{"compound": "CoPd5Si3", "space_group": "I-4m2, no. 119", "method": "PET-OMat-S (machine-learned potential)", "remark": "without LO-TO splitting", "highest zone-center phonon [cm⁻¹]": 361}
{"compound": "KSnTa2O6", "space_group": "Fm-3m, no. 225", "method": "PBEsol", "remark": "without LO-TO splitting", "highest zone-center phonon [cm⁻¹]": 849}
{"compound": "Cd3HgSSe3", "space_group": "Pm, no. 6", "method": "Stillinger-Weber (force field)", "remark": "without LO-TO splitting", "highest zone-center phonon [cm⁻¹]": 351}
{"compound": "LaAgSeTe", "space_group": "R-3m, no. 166", "method": "MACE-MPA-0+D3(BJ) (machine-learned potential)", "remark": "without LO-TO splitting", "highest zone-center phonon [cm⁻¹]": 173}
{"compound": "W2CoPd4Cu", "space_group": "P4/mmm, no. 123", "method": "EAM (force field)", "remark": "without LO-TO splitting", "highest zone-center phonon [cm⁻¹]": 225}
{"compound": "Sr2VPtO6", "space_group": "Fm-3m, no. 225", "method": "PET-OMAD-S (machine-learned potential)", "remark": "without LO-TO splitting", "highest zone-center phonon [cm⁻¹]": 691}
{"compound": "SrCaSe4", "space_group": "P4/nbm", "method": "PBEsol", "remark": "without LO-TO splitting", "highest zone-center phonon [cm⁻¹]": 261}
{"compound": "CeYLi4In2", "space_group": "P4/mmm, no. 123", "method": "MACE-MPA-0 (machine-learned potential)", "remark": "without LO-TO splitting", "highest zone-center phonon [cm⁻¹]": 339}
{"compound": "Cr2Ir", "space_group": "C2/m, no. 12", "method": "PET-OMat-S (machine-learned potential)", "remark": "without LO-TO splitting", "highest zone-center phonon [cm⁻¹]": 298}
{"compound": "Cu5InF8", "space_group": "R-3m, no. 166", "method": "SevenNet-l3i5 (machine-learned potential)", "remark": "without LO-TO splitting", "highest zone-center phonon [cm⁻¹]": 396}
{"compound": "LiHg2AlSe4", "space_group": "I-4, no. 82", "method": "SevenNet-l3i5 (machine-learned potential)", "remark": "without LO-TO splitting", "highest zone-center phonon [cm⁻¹]": 340}
{"compound": "CdZn4O5", "space_group": "I4/mmm, no. 139", "method": "MACE-MPA-0 (machine-learned potential)", "remark": "without LO-TO splitting", "highest zone-center phonon [cm⁻¹]": 494}
{"compound": "KHCl2", "space_group": "P21/m, no. 11", "method": "BEEF-vdW", "remark": "without LO-TO splitting", "highest zone-center phonon [cm⁻¹]": 2461}
{"compound": "Sc2ZnS", "space_group": "Cmcm, no. 63", "method": "PET-OMat-S (machine-learned potential)", "remark": "without LO-TO splitting", "highest zone-center phonon [cm⁻¹]": 351}
{"compound": "InGa4As3Sb2", "space_group": "Imm2, no. 44", "method": "MACE-MPA-0 (machine-learned potential)", "remark": "without LO-TO splitting", "highest zone-center phonon [cm⁻¹]": 230}
{"compound": "Nb3Zr2W3", "space_group": "Immm, no. 71", "method": "PET-MAD-S 1.6 (machine-learned potential)", "remark": "without LO-TO splitting", "highest zone-center phonon [cm⁻¹]": 226}
{"compound": "TaPtSi", "space_group": "F-43m, no. 216", "method": "PET-OMat-S (machine-learned potential)", "remark": "without LO-TO splitting", "highest zone-center phonon [cm⁻¹]": 237}
{"compound": "Sc3Au2Ga", "space_group": "P4/mmm, no. 123", "method": "SevenNet-l3i5 (machine-learned potential)", "remark": "without LO-TO splitting", "highest zone-center phonon [cm⁻¹]": 212}
{"compound": "BaHfSb2O8", "space_group": "P-3m1, no. 164", "method": "PBEsol", "remark": "without LO-TO splitting", "highest zone-center phonon [cm⁻¹]": 926}
{"compound": "FeCo2Pb", "space_group": "Fm-3m, no. 225", "method": "HISS", "remark": "without LO-TO splitting", "highest zone-center phonon [cm⁻¹]": 178}
{"compound": "LuTi3C3", "space_group": "Cc, no. 9", "method": "SevenNet-l3i5 (machine-learned potential)", "remark": "without LO-TO splitting", "highest zone-center phonon [cm⁻¹]": 660}
{"compound": "Ir7Cd", "space_group": "Fm-3m, no. 225", "method": "PBEsol", "remark": "without LO-TO splitting", "highest zone-center phonon [cm⁻¹]": 236}
{"compound": "TiVO4", "space_group": "I-4m2", "method": "CHGNet 0.3.0 (machine-learned potential)", "remark": "without LO-TO splitting", "highest zone-center phonon [cm⁻¹]": 472}
{"compound": "AuAlS2", "space_group": "I-42d, no. 122", "method": "PET-OMAD-S (machine-learned potential)", "remark": "without LO-TO splitting", "highest zone-center phonon [cm⁻¹]": 434}
{"compound": "CBrN", "space_group": "P4/nmm, no. 129", "system": "under 0.5 GPa", "method": "vdW-DF3-opt1", "remark": "without LO-TO splitting", "highest zone-center phonon [cm⁻¹]": 2205, "experimental value": "CBrN (Pmmn) at ambient pressure: highest zone-centre phonon = 2190 cm⁻¹ (polycrystal, 78 K, Raman)"}
{"compound": "Sn6CO2", "space_group": "P-31m, no. 162", "method": "PBEsol", "remark": "without LO-TO splitting", "highest zone-center phonon [cm⁻¹]": 222}
{"compound": "Sc3SbO3", "space_group": "C2/m, no. 12", "method": "SevenNet-l3i5 (machine-learned potential)", "remark": "without LO-TO splitting", "highest zone-center phonon [cm⁻¹]": 477}
{"compound": "ZrNb3Si2", "space_group": "Fmm2", "method": "MACE-MPA-0 (machine-learned potential)", "remark": "without LO-TO splitting", "highest zone-center phonon [cm⁻¹]": 310}
{"compound": "HgInGa4S8", "space_group": "P-42m, no. 111", "method": "PET-MAD-S 1.6 (machine-learned potential)", "remark": "doubtful: it relaxed to a cell whose proportions differ from the given one's by over 8%; without LO-TO splitting", "highest zone-center phonon [cm⁻¹]": 355}
{"compound": "BaSrPd2Rh4In8", "space_group": "P2/m, no. 10", "method": "PET-OMat-S (machine-learned potential)", "remark": "without LO-TO splitting", "highest zone-center phonon [cm⁻¹]": 181}
{"compound": "As3Te2S2", "space_group": "C2/m, no. 12", "method": "PET-MAD-S 1.6 (machine-learned potential)", "remark": "without LO-TO splitting", "highest zone-center phonon [cm⁻¹]": 317}
{"compound": "PbHg5S2Te4", "space_group": "P3m1, no. 156", "method": "PBEsol", "remark": "without LO-TO splitting", "highest zone-center phonon [cm⁻¹]": 243}